* ordered AlP₀.₅Sb₀.₅ [P3m1], (11-20) slab, 10.2 Å thin film: r²SCAN IP 5.16 eV
* HfO₈TaW₂ [P-1]: PBE electronic DOS in a window of about ±0.4 eV centered on the Fermi energy 0.460 states/eV per atom
* cubic AsB: PBE cell volume per atom 13.9 Å³ per atom; vs experiment: volume 13.63 Å³/atom (diffraction)
* CSeTa₂ [Imm2], (0 1 0) slab, 4.8 Å thin film: r²SCAN calculated E_gap 0.00 eV
* PbSSeSn [R3m], (11-20) slab, 6.3 Å thin film: PBEsol IP 4.28 eV
* ordered W₀.₇₅Mo₀.₂₅S₂ [P-6m2], Sb incorporated on the S sublattice (site 2 of 4), sublattice concentration 1/24: MACE-MPA-0+D3(BJ) (machine-learned potential) substitution energy 2.56 eV
* alpha-N₄Si₃ [P31c], Ga incorporated on the Si sublattice (site 2 of 2), sublattice concentration 1/12: LDA lattice parameter a 7.834 Å, c lattice constant 5.606 Å, average distance from the impurity site to the 4 nearest atoms 1.864 Å, relative variation of the volume per atom 2.182 %
* alpha-quartz O₂Si, (0001) slab, 9.1 Å thin film: r²SCAN calculated smallest direct gap 4.470 eV; vs experiment: bulk O2Si (P42/mnm): optical gap 8.75 eV (single crystal, 290 K, optical absorption threshold)
* LiMg₇ [P-6m2], (11-20) slab, 7.9 Å thin film: PBEsol average distance from each atom to its closest neighbor 3.077 Å, extent of the slab's atomic coordinates along the surface normal 6.579 Å, shortest nearest-neighbor distance 2.989 Å
* Ni₂Se₂Tl [I4/mmm], (1 0 1) slab, 7.3 Å thin film: PBEsol electronic DOS in a window of about ±0.2 eV centered on the Fermi energy 0.999 states/eV per atom
* Si₂Ta [Fddd], (0 0 1) slab, 13.0 Å thin film: PBE average distance from each atom to its closest neighbor 2.569 Å, extent of the slab's atomic coordinates along the surface normal 11.12 Å, shortest nearest-neighbor distance 2.529 Å
* rhombohedral MoS₂, 2D sheet, 3 layers thick: LDA CBM effective mass 0.73 m_e
* sinoite (N₂OSi₂), (1 1 0) slab, 18.8 Å thin film: r²SCAN IP 6.92 eV
* CdMgS₃Zn [C222₁]: PBEsol cell volume per atom 22.1 Å³ per atom
* B33 ZrNi [Cmcm], (110) surface, 9.4 Å film: PBE specific surface energy 1.91 J/m2
* CrSe₂Ti [P-3m1], (11-20) slab, 5.4 Å thin film: PBEsol magnetization M 1.05 Bohr magnetons per atom